Computed values

hexagonal EuAu5 (space group P6/mmm) | r2SCAN | Eu magnetic moment: 6.86 μB; vs measured: ordered moment = 7 μB (single crystal, for Eu, 2 K, saturation magnetisation)
orthorhombic Y3NbO7 (space group C222_1) | HSE06 | computed electronic band gap: 4.4 eV